{"compound": "Sn2Si3Ge3", "space_group": "P21, no. 4", "system": "superlattice with a 2 + 2 repeat", "method": "PBE", "calculated energy gap [eV]": 0.00}
{"compound": "EuCd2Sb2", "space_group": "P-3m1, no. 164", "method": "PBE", "calculated energy gap [eV]": 0.00, "experiment": "band gap 0.52 eV (4 K, infrared transmission edge)"}
{"compound": "Sr2SeS", "space_group": "P4/mmm", "system": "1 + 1 superlattice", "method": "LDA", "calculated energy gap [eV]": 2.51}
{"compound": "Al2PAs", "space_group": "R3m, no. 160", "method": "HSE06@PBE", "calculated energy gap [eV]": 2.06}
{"compound": "Bi2SeTe2", "system": "sheet, two layers, parallel, Te over Se", "method": "LDA", "calculated energy gap [eV]": 0.44}
{"compound": "BaPbHfSnO6", "space_group": "P4mm, no. 99", "system": "superlattice with a 1 + 1 repeat", "method": "HSE06@PBE", "calculated energy gap [eV]": 4.16}
{"compound": "CdZnSe2", "space_group": "P63mc, no. 186", "method": "PBE+D3", "calculated energy gap [eV]": 0.59, "experiment": "CdZnSe2 (alloy, F-43m): band gap 2.1 eV (experimental value quoted from Adachi's 2009 compilation)"}
{"compound": "InS", "system": "sheet", "method": "HSE06", "calculated energy gap [eV]": 2.76}